{"formula": "cesium iron gold fluoride (Cs2FeAuF6)", "sg": "I4/mmm", "xc": "r²SCAN+U", "ΔH_f [eV/atom]": -2.43}
{"formula": "GdHfSn intermetallic", "sg": "Pnma", "xc": "r²SCAN", "ΔH_f [eV/atom]": -0.52}
{"formula": "sodium nickel manganese oxide (NaNiMnO4)", "sg": "P2_1/m", "xc": "r²SCAN+U", "ΔH_f [eV/atom]": -1.62}
{"formula": "lithium gadolinium oxide (LiGdO2)", "sg": "Pnma", "xc": "r²SCAN", "ΔH_f [eV/atom]": -3.07}
{"formula": "gamma-trititanium pentoxide", "sg": "C2/c", "xc": "r²SCAN+U", "ΔH_f [eV/atom]": -3.21, "experiment": "Ti3O5 (C2/m): formation enthalpy = -2459 kJ/mol (298 K, Kubaschewski thermochemical tables)"}
{"formula": "FeMoCl6", "sg": "P2", "xc": "r²SCAN+U+rVV10", "ΔH_f [eV/atom]": -1.15}
{"formula": "Cu(OH)Cl", "sg": "P2_1/c", "xc": "r²SCAN", "ΔH_f [eV/atom]": -0.88}
{"formula": "Ta3W2 intermetallic", "sg": "I4/mmm", "xc": "r²SCAN", "ΔH_f [eV/atom]": -0.09}
{"formula": "Co2ZnGe", "sg": "Fm-3m", "xc": "r²SCAN", "ΔH_f [eV/atom]": -0.03}
{"formula": "Ar4CsKTe", "sg": "P-6m2", "xc": "r²SCAN", "ΔH_f [eV/atom]": -0.42}
{"formula": "Co2F6·3H2O", "sg": "Cm", "xc": "r²SCAN+rVV10", "ΔH_f [eV/atom]": -1.61}
{"formula": "CrTaO4 (chromium tantalate)", "sg": "P2/c", "xc": "r²SCAN", "ΔH_f [eV/atom]": -2.84}
{"formula": "lead nickel fluoride (PbNiF8)", "sg": "P-1", "case": "without spin polarization", "xc": "GGA-PBE", "ΔH_f [eV/atom]": -1.58}
{"formula": "lithium iridium silicide (Li3Ir2Si6)", "sg": "P3m1", "xc": "r²SCAN", "ΔH_f [eV/atom]": -0.38}
{"formula": "LuFe5Al7 intermetallic", "sg": "Imm2", "xc": "r²SCAN", "ΔH_f [eV/atom]": -0.36}
{"formula": "NaAl3Ge2O9", "sg": "P-3", "xc": "r²SCAN", "ΔH_f [eV/atom]": -2.54}
{"formula": "thallium zinc gallium oxide (TlZnGaO4)", "sg": "R3m", "xc": "r²SCAN", "ΔH_f [eV/atom]": -1.46}
{"formula": "VGa3Al6 intermetallic", "sg": "P6_3/m", "case": "without spin polarization", "xc": "r²SCAN", "ΔH_f [eV/atom]": 0.09}
{"formula": "SiClF3 (chlorotrifluorosilane)", "sg": "P2_1/c", "xc": "r²SCAN+rVV10", "ΔH_f [eV/atom]": -2.92}
{"formula": "HgSi2O5", "sg": "C2", "xc": "r²SCANh", "ΔH_f [eV/atom]": -2.35}
{"formula": "Eu3BiN", "sg": "Pm-3m", "xc": "GGA-PBE", "ΔH_f [eV/atom]": -1.00}
{"formula": "Si2I5", "sg": "P-1", "xc": "r²SCAN+D4", "ΔH_f [eV/atom]": -0.37}
{"formula": "magnesium tungsten molybdenum oxide (MgWMoO7)", "sg": "R3m", "xc": "r²SCAN", "ΔH_f [eV/atom]": -2.37}
{"formula": "TiNbCo2 intermetallic", "sg": "Fm-3m", "xc": "r²SCAN", "ΔH_f [eV/atom]": -0.25}